Calculations on AsCr3N in I4/mcm with r2SCAN yield an imaginary part of the interband dielectric function at 0.5 eV of 34, an imaginary part of the interband dielectric function at 0.75 eV of 20, an imaginary part of the interband dielectric function at 1 eV of 27, an imaginary part of the interband dielectric function at 1.25 eV of 28, an imaginary part of the interband dielectric function at 1.5 eV of 23 and an imaginary part of the interband dielectric function at 2 eV of 18. Calculations on Mn3GeN in I4/mcm with r2SCAN yield a plasma frequency of 3.29 eV, a root mean square (RMS) electron velocity on the Fermi surface of 3.72 ×10⁵ m/s, an interconnect figure of merit ρλ of 18.1 ×10⁻¹⁶ Ω m², a lowest free-carrier plasma energy of 2.98 eV, a plasma frequency along the direction where it is highest of 3.84 eV and a product of resistivity and electron mean free path along the most favourable axis of 13.7 ×10⁻¹⁶ Ω m². Calculations on Pd2Se4V in C2/m with r2SCAN yield a density of states at the Fermi level of 0.52 per eV per atom. Calculations on C3Mg2Ti5 in R-3m with r2SCAN yield a wavelength of the dip in R(λ) of 500 nm and a dip reflectance of 37 %. Calculations on GdBiCu2O2Se2 in P4mm with r2SCAN yield a modulus of the Gd atomic spin moment with SO coupling of 6.83 μB. Calculations on In2La2Zn3 in C2/m with r2SCAN yield a Bader volume averaged over La sites of 24.8 Å3, a Bader volume averaged over Zn sites of 20.4 Å3 and a Bader volume averaged over In sites of 27.8 Å3. With r²SCAN+rVV10, we obtain for MnTe6Ti2 in C2/m a Mn-3d N(EF) per eV per Mn atom of 0.24, a Ti-3d N(EF) per eV per Ti atom of 0.58, a Te-5s N(EF) per eV per Te atom of 0.006 and a Te-5p N(EF) per eV per Te atom of 0.26. Calculations on Fe2H13LiMg4 in P6_3/mmc with r2SCAN yield a cell volume per atom of 7.8 Å^3/atom. With r²SCAN+rVV10, we obtain for C16H13ClO2 in P1 a mean Bader charge on carbon atoms of 0.07 e, a mean Bader charge on hydrogen atoms of 0.11 e, a mean Bader charge on oxygen atoms of -1.19 e and a mean Bader charge on chlorine atoms of -0.25 e. Calculations on C4Ca4Ni13 in Cmmm with r2SCAN yield a density of states at the Fermi level of 0.53 per eV per atom. Calculations on half-Heusler CoSnV with r²SCAN with spin–orbit coupling yield a spin splitting of the valence band of 0.00 meV and a conduction band spin-splitting energy of 0.00 meV. With r2SCAN, we obtain for Cu4Ga2Sc3 in P-3m1 a bulk resistivity times mean free path along the axis where the product is largest of 19.9 ×10⁻¹⁶ Ω m². Calculations on KH2SI in Pmma with r²SCAN+rVV10 yield a centre of gravity of the occupied I 5p states with respect to the top of the valence band of -0.44 eV. With r2SCAN, we obtain for Ag4In3 in I4/mmm an Ag-4d N(EF) per eV per Ag atom of 0.046, an In-5s N(EF) per eV per In atom of 0.10 and an In-5p N(EF) per eV per In atom of 0.36. Calculations on FeRh6Ti in P4/mmm with r2SCAN yield a minimum Rh–Rh interatomic distance of 2.66 Å, a Fe–Rh nearest-neighbor distance of 2.67 Å and a Ti–Rh nearest-neighbor distance of 2.69 Å. With r²SCAN+U, we obtain for Cl3FeRb in C2/c a maximum sphere-projected spin moment of 3.60 μB and an energy of the most stable non-altermagnetic spin configuration with respect to the most stable altermagnetic one of -1.0 meV per magnetic atom. In experiments on Cl3FeRb (P63/mmc), the ordered moment is 2 μB (for Fe, 1.6 K, neutron powder diffraction).